DFT results

Formula  Space group  Case  Theory  Remark  Result  measured
AuPtW (100)  P4/nmm  6.9 Å film  HSE06 hybrid DFT  -  average DOS within approximately ±0.2 eV of the Fermi level 0.485 states/eV per atom  -
NbPtS4  P-3m1  Sb substituting for S (next to 3 Nb), 1 in 16  HSE06+D3(BJ)  doubtful  substitutional energy 1.98 eV  -
AgF2 (101)  I4/mcm  6.1 Å film  r2SCAN meta-GGA  -  average distance from each atom to its closest neighbor 2.050 Å; slab thickness d between the centres of the outermost atoms 5.156 Å; shortest interatomic distance d_min 2.035 Å  -
W3Mo3Cr2N8  P3m1  -  DFT (PBEsol)  -  formation energy -0.54 eV atom⁻¹  -
Na3AuO2  P42/mnm  Cd substituting for Au, 1 in 8  r2SCAN meta-GGA  -  total spin magnetic moment of the cell 1 μ_B; largest atomic spin magnetic moment 0.142 μ_B  -
YAsTe  P4/nmm  -  HSE06 hybrid DFT  -  average DOS within approximately ±0.4 eV of the Fermi level 0.263 states/eV per atom  -
Fe4Co3PtNi2  P4mm  (110) surface, 6.0 Å film  r2SCAN meta-GGA  -  vacuum work function 4.93 eV  -
Al3LaPd2  P6/mmm  indium incorporated on the aluminum sublattice (In_Al), 16.7% In  HSE06 hybrid DFT  -  average DOS within approximately ±0.4 eV of the Fermi level 0.334 states/eV per atom  -
Cl3LiZn  C2/m  free-standing 2D crystal, 1 layer  HSE06+D3  -  electron affinity (EA) 2.63 eV  -
Cu3Ge4La2Pt  P-4m2  neutral lanthanum vacancy (V_La), 30-atom cell, from the pure elements  r2SCAN meta-GGA  -  defect formation enthalpy ΔH_f 4.83 eV  -
BiGe2InTe5  P3m1  -  DFT-LDA  -  average DOS within approximately ±0.4 eV of the Fermi level 0.312 states/eV per atom  -
CsFI (110)  I4/mmm  12.3 Å film  SevenNet-l3i5+D3(BJ) (machine-learned potential)  -  surface energy 0.16 J m-2  -
H4La2Po  R-3m  neutral polonium vacancy (V_Po), 49-atom cell  r2SCAN meta-GGA  -  average outward movement of the atoms coordinating the defect site -0.022 Å; maximum host-atom displacement 0.085 Å  -
Ga4N3P  -  (11-20) thin film, about 8 Å thick (on the ordered crystal's own axes), with As for the outermost P  BEEF-vdW  -  ionization potential 5.07 eV  -
La2Te5  P21/m  -  MVS  -  average DOS within approximately ±0.4 eV of the Fermi level 0.201 states/eV per atom  -
Ag6GeO8S  I4_1/amd  molybdenum incorporated on the silver sublattice (Mo_Ag) (5-fold site), 1 in 12  r2SCAN meta-GGA  -  unit-cell parameter a 6.910 Å; unit-cell edge length c 18.67 Å; average distance from the dopant site to its 2 nearest neighbors 1.951 Å; relative variation of the volume per atom -0.067 %  -
Zr2PdAu  P4/mmm  Hg substituting for Au, 1 in 8  optB88-vdW  doubtful: it includes the strain energy of another functional's geometry  substitutional energy 0.94 eV  -
Si9Sn7  Pmm2  indium incorporated on the tin sublattice (In_Sn) (site 6 of 7), 1 in 14  HSE06 hybrid DFT  -  calculated highest occupied to lowest unoccupied eigenvalue gap 0.000 eV  -
Ba2F6Ni (10-10)  P-3m1  9.9 Å film  r2SCAN+rVV10  -  surface energy 0.86 J m-2  -
As2HfS2Zr  C2  phosphorus incorporated on the arsenic sublattice (P_As), 1 in 10  DFT (PBEsol)  -  average DOS within approximately ±0.4 eV of the Fermi level 0.186 states/eV per atom  -
BaGaPd2 (11-20)  R-3m  4.4 Å film  HSEsol+SOC  -  calculated bandgap energy 0.00 eV  -
CuZn2Al  -  (100) film, about 9 Å thick (on the ordered crystal's own axes), with In for the outermost Al  DFT (PBEsol)  -  average distance from each atom to its closest neighbor 2.580 Å; z_max − z_min of the atomic positions 7.414 Å; distance from a substituent to the closest unsubstituted atom of the slab 2.682 Å  -
F6Li2Te (10-11)  P-31m  9.6 Å film  DFT (PBEsol)  -  average distance from each atom to its closest neighbor 1.922 Å; slab thickness d between the centres of the outermost atoms 8.838 Å; shortest interatomic distance d_min 1.809 Å  -
GeSe  Imm2  (100) surface, 11.3 Å film  HSE06 hybrid DFT  -  electron affinity (EA) 4.07 eV  GeSe (Pnma): electron affinity 4.27 eV (ionisation energy less the band gap)